First-principles data

GaLaPr<sub>4</sub> in P-3m1, no. 164 by GGA-PBEsol → frequency of the lowest-lying optic mode at the zone centre 26 1/cm, highest Γ-point phonon frequency without LO–TO splitting 173 1/cm, La vibrational wavenumber (in phase with its own images) 48 1/cm
Al<sub>4</sub>C<sub>3</sub>LuN in P3m1, no. 156 by r2SCAN meta-GGA → shear modulus 136 GPa, tensile modulus 322 GPa
NaP<sub>2</sub>S<sub>6</sub>Sb in P2<sub>1</sub>, no. 4 by r2SCAN, static, by perturbation theory → powder average of the second-order non-linear coefficient d at zero frequency 18.74 pm/V, max. static d<sub>eff</sub> (all polarizations parallel) 39.44 pm/V
cubic perovskite MoO<sub>3</sub>Sr by Meep, on r2SCAN → extinction ratio of the wire-grid polariser at a wavelength of 248 nm 13.0 dB, WGP transmission T (λ = 248 nm) 64 %
2H-AlCuO<sub>2</sub> in P6<sub>3</sub>/mmc, no. 194, temperature: 300 by r2SCAN+U → c-axis lattice thermal conductivity at 300 K from the Boltzmann transport equation with r2SCAN+U 77.17 W m⁻¹ K⁻¹; vs lab value: AlCuO2 (delafossite, R-3m): thermal conductivity 3.5 W/(m K) (298 K)
CrLiO<sub>6</sub>Se<sub>2</sub>(11-22) surface in P3, no. 143 by r2SCAN+U (remark: may be polar) → surface formation energy 0.72 J/m2
NO<sub>4</sub>ScTi<sub>2</sub> in Cmcm, no. 63 by r2SCAN meta-GGA → density 3.82 g/cm3, energy of cohesion 6.81 eV atom⁻¹
Ga<sub>2</sub>GeP<sub>4</sub>Zn in I-42m, no. 121 by HSE06 hybrid DFT → net spin moment 0.00 μB per atom
NiO(OH) in Cm by r2SCAN+U → net spin moment 0.25 μB per atom
AsInMg<sub>5</sub> in P4/mmm, no. 123 by r2SCAN+rVV10 → shear modulus 10 GPa, tensile modulus 28 GPa
As<sub>3</sub>BNb<sub>4</sub> in P6<sub>3</sub>/mmc, no. 194 by GGA-PBEsol → formation energy from the elements -0.75 eV atom⁻¹
Nb<sub>4</sub>Si<sub>3</sub>W(411) surface in I4/mcm, no. 140 by r2SCAN meta-GGA → WF 4.16 eV
C<sub>2</sub>La<sub>2</sub>Y in P-3m1, no. 164, spin-orbit: if heavy by phonons alone in r2SCAN, at 300 K → phonon-limited electrical resistivity at 300 K (r2SCAN, including any spin-orbit correction) 54.90 uOhm cm, r2SCAN electron mean free path at 300 K, including any spin-orbit correction 6.9 nm
CrSe<sub>2</sub>Zn in P-4m2, no. 115 by HSEsol → density 4.99 g/cm3, E<sub>hull</sub> (compound itself excluded from the hull) 178 meV atom⁻¹
ordered Sc<sub>0.125</sub>Ga<sub>0.875</sub>N in Cm, no. 8 by r2SCANh → clamped-ion dielectric permittivity ε(∞) 5.33, frequency of the lowest-lying optic mode at the zone centre 138 1/cm, maximum phonon frequency ω<sub>max</sub> at Γ (with NAC) 756 1/cm
Cu₂CoO₅B ludwigite by r2SCAN+U → volume per atom 9.2 Å³ per atom
Se<sub>10</sub>Sn<sub>4</sub>Y<sub>9</sub> in C2/m, no. 12 by r2SCAN meta-GGA → median-to-maximum ratio of the plasma frequencies along the three principal axes 0.98, solar absorptance of a flat surface 61 %, daylight transmittance at a film thickness of 200 nm 0.00 %, Q<sub>LSP</sub> (−ε′/ε″) at 555 nm 0.00, reflectance at 555 nm 27 %, 555 nm reflectivity contrast between light polarizations 8 points
Ba4Tc6O19 in I23 by r2SCAN meta-GGA → volume per atom 14.2 Å³ per atom
Co<sub>2</sub>InSc in Fm-3m, no. 225 by r2SCAN meta-GGA → shear modulus 76 GPa, tensile modulus 182 GPa
Na<sub>3</sub>S<sub>3</sub>SeTa in R3c, no. 161 by r2SCAN meta-GGA → r2SCAN high-frequency relative permittivity 4.51
Y2Ti2O7 in P-1 by r2SCAN meta-GGA → formation energy from the elements -3.66 eV atom⁻¹; vs lab value: Y2Ti2O7 (Fd-3m): formation enthalpy -3874 kJ/mol (298 K)
As<sub>2</sub>Mg<sub>4</sub>Se<sub>3</sub>Sn in I-4m2, no. 119 by HSE06 hybrid DFT → calculated direct gap E<sub>g</sub>^dir 1.56 eV
CuGaHg<sub>2</sub>Te<sub>4</sub> in I-42m, no. 121 by r2SCAN+rVV10 → formation energy from the elements -0.23 eV atom⁻¹
Ca<sub>2</sub>Cu in Pnma, no. 62 by r2SCAN meta-GGA → line resistivity at 8 nm linewidth and 300 K (square cross-section, r2SCAN with any spin-orbit coupling correction) 31.3 uOhm cm, τ<sub>Drude</sub> (300 K, r2SCAN, SOC-corrected where applicable) 24.2 fs, electrical resistivity due to phonon scattering at 77 K in the Ziman approximation, using r2SCAN with any correction for spin-orbit interaction 3.22 uOhm cm, r²SCAN intraband plasma frequency with spin-orbit coupling correction, if any 3.48 eV, (1/ρ)(dρ/dT) of the phonon-limited resistivity at 300 K in r2SCAN with any SOC correction 0.349 % per K, resistivity along the most resistive direction divided by that along the least resistive (r²SCAN, any spin-orbit correction included) 1.22
O<sub>6</sub>Ru<sub>2</sub>Ti in P2<sub>1</sub>/c, no. 14 by r2SCAN meta-GGA → shear modulus 105 GPa, tensile modulus 276 GPa
MgS in P4<sub>2</sub>/mnm, no. 136, temperature: 300 by Boltzmann equation in r2SCAN → Tr(κ<sub>L</sub>)/3 at 300 K from DFT (r2SCAN) and the Boltzmann transport equation 20.83 W m⁻¹ K⁻¹, minimum over directions of the r2SCAN lattice thermal conductivity (LTC) at 300 K 18.3 W m⁻¹ K⁻¹, r2SCAN Boltzmann-transport lattice thermal conductivity anisotropy (highest/lowest direction) at 300 K 1.42, average relative linewidth ⟨Γ/ω⟩ at 300 K from the r2SCAN phonon Boltzmann equation 0.90 %, off-diagonal share of the lattice thermal conductivity at 300 K from r2SCAN Boltzmann transport 0.77 %
MnO<sub>4</sub>SiV in Imma, no. 74 by r2SCAN+U → density 4.59 g/cm3, E<sub>hull</sub> (compound itself excluded from the hull) 27 meV atom⁻¹
Os2Ir3Ga2Al7 in P-4n2 by r2SCAN meta-GGA → shear modulus 93 GPa, tensile modulus 240 GPa
InS in I4/mcm by HSE06 hybrid DFT → calculated direct gap E<sub>g</sub>^dir 0.69 eV; vs lab value: InS (orthorhombic, Pnnm): smallest direct gap 2.58 eV (single crystal, 10 K, optical absorption)
AgLiLu<sub>2</sub>Mg<sub>8</sub>S<sub>12</sub> in Pm, no. 6 by Boltzmann equation in r2SCAN → off-diagonal share of the lattice thermal conductivity at 300 K from r2SCAN Boltzmann transport 45.00 %, r2SCAN Boltzmann-transport lattice thermal conductivity anisotropy (highest/lowest direction) at 300 K 2.36, r2SCAN BTE phonon thermal conductivity κ<sub>ph</sub> in the direction of poorest heat conduction at 300 K 0.69 W m⁻¹ K⁻¹, mean relative phonon linewidth at 300 K (r2SCAN) 6.5 %, lattice thermal conductivity (κ<sub>xx</sub> + κ<sub>yy</sub> + κ<sub>zz</sub>)/3 at 300 K in r2SCAN 1.16 W m⁻¹ K⁻¹
AlSi<sub>5</sub>Y<sub>3</sub> in P-62m, no. 189, spin-orbit: if heavy by linear response in r2SCAN → electron-phonon coupling strength from r²SCAN with any correction for spin-orbit interaction 0.69
Y2TeSe2 in Immm, temperature: 300, bands: hse06, doping: 19 by Boltzmann transport with scattering in proportion to the density of states (r2SCAN's bands fitted to HSE06's, with spin-orbit coupling) → Seebeck coefficient at 300 K and an electron concentration of 10¹⁹ cm⁻³ (scattering rate proportional to the DOS) -151 μV/K, thermoelectric power for 10¹⁹ holes/cm³ at 300 K in the DOS scattering model 126 μV/K